Computed values

Calculations on rhombohedral Ti₂BiLiO₆ (space group #146) (ε_biax = +2% in the (0001) plane) with HSE06 hybrid DFT yield a calculated Eg of 4.1 eV.
With DFT (PBEsol), we obtain for rhombohedral Nb₃TiC₂N₂ (space group #160) (+3% strain along [11-20], no Poisson relaxation) a DOS near EF (about ±0.2 eV) of 0.331 states/eV per atom, an E_strain of 15.38 meV/atom and a longitudinal stress in uniaxial tension (+) or compression (−) of 15.41 GPa.
Calculations on anatase-type ZrO₂ (-2.25% [001] uniaxial strain) with PBE0@PBE yield a calculated Eg of 6.5 eV. Experiment gives ZrO2 (phase not stated) a band gap of 5.8 eV (gate oxide).
With PET-MAD-S 1.6 (machine-learned potential), we obtain for rhombohedral SnTiPbSrO₆ (space group #160) a mean atomic volume of 13 A^3/atom.
With r2SCAN meta-GGA, we obtain for a sheet of Hf4SnSe10 an E_vac − E_CBM of 5.3 eV.
Calculations on tetragonal SnSi₂C₃ (space group #119) ((001) plane strained biaxially by +2.4%, remaining dimensions unchanged) with SCAN yield an electron effective mass of 0.30 m₀.
Calculations on hexagonal ordered CdSe₀.₅Te₀.₅ (space group #187) with PET-MAD-S 1.6 (machine-learned potential) yield a mean atomic volume of 26 A^3/atom.
With vdW-DF-cx, we obtain for rhombohedral LuLa₃O₆ (space group #148) (remark: doubtful: it includes the strain energy of another functional's geometry) an E_form of -3.6 eV atom⁻¹.
Calculations on tetragonal ordered Sn₀.₀₆₂₅Ge₀.₀₆₂₅Si₀.₈₇₅ (space group #115) with SevenNet-l3i5 (machine-learned potential) yield a wavenumber of the lowest-lying optical phonon at the Brillouin zone centre (negative if imaginary) of 94.85 cm^-1.
Calculations on LaSn2Pb (space group P4/mmm) with DFT (PBE) yield an E_form of -0.5 eV atom⁻¹.
Calculations on zinc-blende MgSe (space group #216) with DFT (PBEsol) yield a shear modulus (VRH average) of 15.08 GPa, a Young's modulus (Voigt–Reuss–Hill average) of 40.94 GPa, a second-order elastic constant C11 of 59.11 GPa, a second-order elastic constant C12 of 42.43 GPa and a second-order elastic constant C44 of 22.40 GPa.
With RPBE, we obtain for orthorhombic HfSnO₄ (space group #65) a calculated lowest direct bandgap of 1.728 eV.
With DFT (PBEsol), we obtain for monoclinic FeNa₄O₃ (space group #9) (+1% [001] uniaxial strain) a highest spin moment of any atom of 3.020 μ_B, an E_strain of 0.267 meV/atom and a longitudinal stress in uniaxial tension (+) or compression (−) of 0.567 GPa.
Calculations on Ag with DFT (PBE) yield a mean atomic volume of 18 A^3/atom. Experimentally, it has a volume of 16.87 Å³/atom (diffraction).
Calculations on tetragonal HfGeO₄ (space group #125) with TASK (remark: doubtful) yield a directionally averaged hole effective mass (harmonic mean) of 2.079 m₀.
Calculations on orthorhombic ordered WS₁.₅Te₀.₅ (space group #26) (-3.6% strain along [100], no Poisson relaxation) with r²SCAN+rVV10 (remark: doubtful) yield an electron effective mass of 0.45 m₀.
With DFT (PBEsol), we obtain for triclinic Ga₃AlLi₄O₈ (space group #1) (ε_biax = -1.2% in the (001) plane) a calculated lowest direct bandgap of 3.669 eV.
With GFN1-xTB (tight binding), we obtain for GaN (space group R-3m) (remark: without LO-TO splitting) an ω_max(Γ) of 759 cm^-1. Experimentally, GaN (F-43m) has a highest zone-centre phonon of 552 cm⁻¹.
With r2SCAN meta-GGA, we obtain for hexagonal Al₅Ta (space group #182) (remark: doubtful) a DOS near EF (about ±0.4 eV) of 0.437 states/eV per atom.
With CHGNet 0.3.0+D3(BJ) (machine-learned potential), we obtain for TiGeN2O (space group Cc) (+1.5% shear strain between [001] and [100]) an E_strain of 0.166 meV/atom and a stress in shear of 0.219 GPa.
With rigid-ion Morse (force field), we obtain for rhombohedral Fe₃CrCo₂O₈ (space group #166) a mean atomic volume of 10 A^3/atom.
With r²SCAN+SOC, we obtain for GaAs (space group I4mm) (at 1.5 GPa) a calculated Eg of 0.0 eV. Experiment gives GaAs (cubic, F-43m) at ambient pressure a band gap of 1.4 eV (298 K).
Calculations on Sb2S3 (space group R-3m) with PBE+D3(BJ) yield a lattice constant a of 3.879 angstrom, a unit-cell parameter c of 27.18 angstrom, a density of 4.780 g/cm3, a mean nearest-neighbour distance of 2.705 angstrom, a minimum first-shell coordination distance d_min of Sb of 2.664 angstrom and a first-shell Sb bond distance (max.) of 2.868 angstrom. Experimentally, Sb2S3 (stibnite, Pnma) has a density of 4.63 g/cm³ (calculated from X-ray cell).
With AM05, we obtain for orthorhombic WGeSi (space group #38) (remark: doubtful) a DOS near EF (about ±0.4 eV) of 0.179 states/eV per atom.
With PET-OMat-S (machine-learned potential), we obtain for trigonal ordered Cd₀.₅Zn₀.₅S (space group #156) a shear modulus (VRH average) of 23.30 GPa, a Young's modulus (Voigt–Reuss–Hill average) of 61.75 GPa, a second-order elastic constant C11 of 87.95 GPa, a second-order elastic constant C12 of 44.25 GPa, a second-order elastic constant C13 of 38.92 GPa and a second-order elastic constant C33 of 111.4 GPa.
Calculations on tetragonal InCuO₂ (space group #99) with PBE+D3(BJ) yield a density of 7.186 g/cm3, a mean nearest-neighbour distance of 2.074 angstrom, a lattice constant a of 3.959 angstrom, a unit-cell parameter c of 3.102 angstrom and an In-site bond length averaged over the 4 nearest neighbours of 2.337 angstrom.
With PBE+D3(BJ), we obtain for hexagonal ReSSe (space group #187) (remark: without LO-TO splitting) an ω_max(Γ) of 343 cm^-1.
With PET-OMAD-S (machine-learned potential), we obtain for tetragonal LuSiGeNbO₈ (space group #119) a mean atomic volume of 11 A^3/atom.
With vdW-DF-cx, we obtain for tetragonal Ta₂CaSrO₆ (space group #123) an E_form of -3.1 eV atom⁻¹.
With r2SCAN meta-GGA, we obtain for hexagonal-diamond Ge (space group #194) a mean atomic volume of 23 A^3/atom. As measured, Ge (Fd-3m) has a volume of 22.64 Å³/atom (298 K, diffraction).
Calculations on trigonal GaAlCu₂O₄ (space group #162) with DFT (PBEsol) (remark: doubtful) yield a directionally averaged hole effective mass (harmonic mean) of 4.037 m₀.
Calculations on tetragonal Al₂GaInP₄ (space group #115) with GW (G0W0@PBE) yield a calculated lowest direct bandgap of 2.305 eV.